| crystal | symmetry | system | theory | remark | result | experimental value |
|---|---|---|---|---|---|---|
| Pb3SeSi | No. 156 | - | GGA-PBE | - | density of states N(E) averaged over approximately EF ± 0.2 eV 0.355 states/eV per atom; G_Hill 5.94 GPa; aggregate Young's modulus Y (VRH) 16.19 GPa; elastic modulus C11 37.75 GPa; elastic modulus C12 17.73 GPa; elastic modulus C13 11.90 GPa | - |
| NaO | P-62m | -1.6% biaxial strain in the (11-20) plane | GGA-PBE | - | atomic volume 12.5 Å³ per atom | unstrained NaO (P-62m): volume 12.40 Å³/atom (diffraction) |
| O4TiZr | No. 115 | under 10 GPa | DFT-LDA | doubtful | electron band mass 0.87 m_0 | - |
| CrN | I4/mmm | - | GGA-PBEsol | - | maximum atom-resolved spin moment 1.871 Bohr magnetons | CrN (NaCl type): ordered moment 2.4 μB (for Cr, low temperature, neutron diffraction) |
| AlLu2O6Sc | No. 87 | under 6 GPa | r2SCAN meta-GGA | - | unit-cell parameter a 5.304 Å; cell length c 7.566 Å; crystal density 8.081 g/cm^3; mean nearest-neighbour (NN) spacing 1.950 Å; shortest center-to-vertex distance in the O coordination polyhedron 1.805 Å; maximum distance from O to its first-shell neighbors 2.295 Å | - |
| NbS2Te2W | No. 187 | -3.6% biaxial (0001) strain at constant perpendicular cell length | rev-vdW-DF2 | - | mean nearest-neighbour (NN) spacing 2.593 Å; shortest center-to-vertex distance in the W coordination polyhedron 2.719 Å; maximum distance from W to its first-shell neighbors 2.719 Å | - |
| wurtzite GeSi | No. 186 | +1.6% equibiaxial strain in (10-10) | Tersoff (force field) | - | atomic volume 21.8 Å³ per atom | - |
| VS2 | - | sheet | MS2 | - | conduction band minimum below the vacuum level 5.84 eV | - |
| AlN2Y | No. 141 | - | GGA-PBE | - | electron band mass 0.35 m_0 | - |
| NiCu4Al2 | R3m | - | GGA-PBE | - | density of states N(E) averaged over approximately EF ± 0.2 eV 0.394 states/eV per atom | - |
| TaNbW2S8 | Pm | - | PET-OMAD-S (machine-learned potential) | without LO-TO splitting | highest-frequency Γ mode without LO–TO splitting 459 cm-1 | - |
| rutile-type IrO2 | - | +2% equibiaxial strain in (110) | r2SCAN meta-GGA | - | density of states N(E) averaged over approximately EF ± 0.2 eV 0.513 states/eV per atom; energy difference ΔE with respect to the unstrained lattice 18.26 meV per atom; average of the two in-plane principal stresses (tension taken as positive) 13.29 GPa | - |